HSE06 predicts that hexagonal Zr2CuZn6 (P6/mmm) (on the lattice of Zr2AgZn6) has a calculated bandgap of 0.00 eV. r2SCAN+rVV10 predicts that monoclinic magnesium metagermanate (C2/m) has a calculated bandgap of 3.52 eV. Experimentally, MgGeO3 (Pbca) has an optical gap of 5.68 eV (polycrystal, 295 K, diffuse reflectance). HSE06 gives TiTa2Nb5 (I4/mmm) (on the lattice of TiTa2W5) a calculated bandgap of 0.00 eV. r2SCAN predicts that monoclinic Cu2MgGeSSe3 (Cm) (at 2 GPa) has a calculated bandgap of 0.74 eV. HSE06 gives HfTa2Al4 (I4/mmm) a calculated bandgap of 0.00 eV. HISS gives trigonal HfZrTiS6 (P3m1) (-1.5% uniaxial strain along [11-20]) a calculated bandgap of 1.49 eV. LDA predicts that AlGa3P2Sb2 (C2) has a calculated bandgap of 0.84 eV. HSEsol+SOC predicts that monoclinic TaNbPt2Pd8 (C2/m) (+1.5% uniaxial strain along [100]) has a calculated bandgap of 0.00 eV. HISS predicts that monoclinic tungsten(III) fluoride (C2/m) has a calculated bandgap of 1.28 eV. HSE06 gives InGa2Al2Sb5 (Imm2) a calculated bandgap of 1.11 eV. HSE06 predicts that tetragonal LiBTiO4 (I-4) has a calculated bandgap of 5.64 eV. PBEsol+DMFT predicts that rhombohedral CoAuAg2 (R3m) has a calculated bandgap of 0.00 eV. HSE06 gives orthorhombic CsH2I (Pmmn) a calculated bandgap of 5.49 eV. PBEsol predicts that LiAgNb2O6 (R3) has a calculated bandgap of 2.11 eV. evGW@r2SCAN gives orthorhombic BaSr2CaSe4 (Cmmm) a calculated bandgap of 3.77 eV. OFR2 gives tetragonal MgTaPt2 (P4/mmm) a calculated bandgap of 0.00 eV. HSE06 predicts that monoclinic FrBrCl (C2/m) (at 4 GPa) has a calculated bandgap of 3.17 eV. evGW@r2SCAN predicts that Mg5SSe4 (I4/mmm) has a calculated bandgap of 3.49 eV. r2SCAN+rVV10 gives Pt2B (I4/mcm) (on the lattice of Co2B) a calculated bandgap of 0.00 eV. PBEsol gives orthorhombic BaIn2Se2Te2 (Cccm) a calculated bandgap of 1.42 eV. revTPSS predicts that CuIn2PSe2 (I-4m2) (at 4 GPa) (remark: doubtful: the gap is so narrow that the bands may be crossed or inverted) has a calculated bandgap of 0.04 eV. HSE06 predicts that orthorhombic TiAuB (Cmcm) (on the lattice of TiCuB) has a calculated bandgap of 0.00 eV. GW (G0W0 from PBE) gives trigonal GaAl2Sb3 (P3m1) (at 8 GPa) a calculated bandgap of 1.27 eV. r2SCAN gives orthorhombic AuBO2 (Fmmm) a calculated bandgap of 1.45 eV. r2SCAN+SOC predicts that trigonal Li2GeSTe2 (P3m1) has a calculated bandgap of 0.00 eV. HSE06 predicts that trigonal In2GaP3 (P3m1) (-1.5% biaxial strain in the (0001) plane) has a calculated bandgap of 1.48 eV. rVV10 gives trigonal InSiTe3 (P-31m) (+0.8% biaxial strain in the (0001) plane) (remark: doubtful: the gap is so narrow that the bands may be crossed or inverted) a calculated bandgap of 0.07 eV. HSE06 predicts that monoclinic BaSrMgB2S6 (Cm) has a calculated bandgap of 2.61 eV. HSE06 predicts that Rb3TlCl4 (I4/mmm) has a calculated bandgap of 4.76 eV. DSH gives orthorhombic AuS2Cl (C222_1) (on the lattice of AuS2Br) a calculated bandgap of 2.19 eV. HISS gives rhombohedral MoNb2S6 (R-3) a calculated bandgap of 0.00 eV. HSE06 predicts that Na2PdSe2 (Cmc21) has a calculated bandgap of 1.55 eV.